In experiments on HgTe (zincblende, F-43m), the band gap is 0.0 eV (298 K, zero-gap, direct). At the GW (G0W0@PBE) level, HgTe (space group P3221) shows a calculated E_gap of 0.71 eV. According to MACE-MPA-0+D3(BJ) (machine-learned potential), La₂PbSnO₆ (space group R3̄, No. 148) has a B0 of 83 GPa. At the MACE-MPA-0 (machine-learned potential) level, MnP-type platinum monogermanide ((001) in-plane biaxial strain of -3.6%, no out-of-plane cell relaxation) shows a strain energy Es of 52.50 meV atom⁻¹ and a mean in-plane stress σ∥ (positive = tensile) of -15.77 GPa. At the HSE06@PBE level, ordered Si₀.₂₅Ge₀.₇₅O₂ (space group Immm, No. 71) (at a pressure of 6 GPa) shows a calculated E_gap of 4.51 eV. At the PET-OMAD-S (machine-learned potential) level, CPb3 (space group Pm) shows a ΔEf of 0.68 eV per atom. According to PW91, Pt₃Zn₃AlIn (space group Amm2, No. 38) (remark: doubtful: it includes the strain energy of another functional's geometry) has a ΔEf of -0.48 eV per atom. In experiments on unstrained RhSi (P21/c), the volume is 13.04 Å³/atom (diffraction). At the PET-OMAD-S (machine-learned potential) level, RhSi (space group P21/c) (-1.5% biaxial strain in the (001) plane) shows an average volume per atom of 12.9 A^3/atom. At the SevenNet-0 (machine-learned potential) level, PbCd₃Se₄ (space group R3m, No. 160) shows an average volume per atom of 32.1 A^3/atom. At the LDA level, TiVFe₂ (space group P4/mmm, No. 123) (uniaxial [001] strain of +1.2%) shows a magnetic moment of 0.14 μB/atom. According to PBE, GaAlO₃ (space group R3̄, No. 148) has a ΔEf of -2.41 eV per atom. According to rev-vdW-DF2, MoH₆ (space group Im3̄m, No. 229) has an average volume per atom of 6.9 A^3/atom. According to LDA, ordered PbS₀.₂₅Se₀.₂₅Te₀.₅ (space group R3m, No. 160) ((0001) in-plane biaxial strain of +1%) has a length of lattice vector a of 4.396 Å, a c-axis length of 42.07 Å, a density ρ of 8.454 g cm⁻³, an average distance from each atom to its closest neighbor of 3.058 Å, a shortest Se–neighbor distance in the first coordination shell of 3.031 Å and a maximum first-shell Se–neighbour separation r_max of 3.049 Å. In the lab, Y6WO12 (R-3) shows a volume of 13.48 Å³/atom (diffraction). According to PBE, Y6WO12 (space group R-3) has an average volume per atom of 13.7 A^3/atom. At the PBE+D3(BJ) level, copper indium oxide (space group P3m1, No. 156) (uniaxial [0001] strain of +2%) shows a mean density of states in a window of roughly ±0.2 eV centred on EF of 0.451 states/eV per atom, an avg. Fermi velocity vF of 1.817 10⁵ m/s, a strain energy Es of 1.274 meV atom⁻¹ and a longitudinal stress in uniaxial tension (+) or compression (−) of 1.371 GPa. At the r2SCAN level, alpha-anhydrous magnesium sulfate (uniaxially strained by -2.25% along [010], zero transverse strain) shows an average distance from each atom to its closest neighbor of 1.554 Å, a shortest Mg–neighbor distance in the first coordination shell of 1.987 Å and a maximum first-shell Mg–neighbour separation r_max of 2.125 Å. According to CHGNet 0.3.0 (machine-learned potential), HfMoV₂O₈ (space group P2, No. 3) has an average volume per atom of 12.8 A^3/atom. At the MACE-MPA-0 (machine-learned potential) level, ordered Mg₂Ge₀.₅Si₀.₅O₄ (space group P3m1, No. 156) shows a B0 of 107 GPa. According to r2SCAN, ordered Ba₀.₅Ca₀.₅TiO₃ (space group P4/mmm, No. 123) has a ΔEf of -3.44 eV per atom. According to rev-vdW-DF2, Pb₂CdCl₆ (space group P3m1, No. 156) has a density ρ of 4.772 g cm⁻³, an average distance from each atom to its closest neighbor of 2.835 Å, a length of lattice vector a of 4.141 Å and an average of the 3 shortest interatomic distances from the Cl site of 2.835 Å. At the PET-MAD-S 1.6 (machine-learned potential) level, Ba₂Li₂CS (space group P6̄m2, No. 187) shows an average volume per atom of 21.8 A^3/atom. According to PBEsol, Si₅C₃Ge₂ (space group I4̄m2, No. 119) ((001) in-plane biaxial strain of -1.5%) has a mean density of states in a window of roughly ±0.2 eV centred on EF of 0.234 states/eV per atom, a strain energy Es of 3.876 meV atom⁻¹ and a mean in-plane stress σ∥ (positive = tensile) of -3.189 GPa. According to r2SCAN, Si₈CGe₇ (space group C2, No. 5) ((001) in-plane biaxial strain of +0.75%) has a maximum first-shell Si–neighbour separation r_max of 2.422 Å. According to PW91, Heusler MnCo₂Sb has a magnetic moment of 1.50 μB/atom. At the PBE level, MnSbTe₃ (space group C2/m, No. 12) shows a largest local spin magnetic moment μ_spin of 2.957 μ_B.